First-principles data

Crystal & Space group & Method & Share of its atoms other than O and H that dissolve or leave as gas at pH 0 and 0 V [%] & Volume of the solids with oxygen that it turns into at pH 0 and 0 V, over its own & Driving force to decompose in water at pH 0 and 0 V [eV per atom] \\
\hline
hexagonal TlMo$_3$Se$_3$ & P6$_3$/m, hexagonal & a Pourbaix diagram (r2SCAN+rVV10, with tabulated energies of ions and oxides) & 36 & 0.0 & 0.38 \\